Calculated properties

HSE06 run on PtIn6Ga2O8 (Fm-3m) finished: computed electronic band gap = 1.6 eV
r²SCAN+rVV10 run on β-VAgO3 (Cm, #8) finished: crystal density = 5.62 g cm⁻³, E_compound − E_competing phases = -14 meV per atom, cohesive energy = 5.20 eV/atom [experiment: VAgO3 (orthorhombic): density 5200 kg/m³]
r²SCAN run on schafarzikite-type ZnSb2O4 finished: ΔH_f = -1.5 eV/atom
r²SCAN run on MgBa2SeO6 (Fm-3m, #225), (311) surface plane (remark: may be polar) finished: surface energy = 1.1 J/m2
r²SCAN+rVV10 run on hexagonal HfB2, NM calculation finished: atomic volume = 10 Å³ per atom [experiment: HfB2 (P6/mmm): volume 9.90 Å³/atom (diffraction)]
r²SCAN run on Pt2Mn (I4_1/amd, #141), (116) surface plane finished: workfunction = 5.0 eV
r²SCAN run on Ba3Ta2O8 (R-3m) finished: high-frequency dielectric constant ε_∞ (r2SCAN) = 3.46
r²SCAN+rVV10, against HSE06's band edges run on SnCd2SiAs4 (I-4, #82), cobalt-on-silicon substitution (CoSi) finished: donor depth below E_c = 0.67 eV, E_A − E_V = 0.49 eV, energy separation between the deepest defect level and the nearest band edge = 0.42 eV, defect PL peak position = 0.42 eV, classical energy barrier to non-radiative capture at the defect = 0.58 eV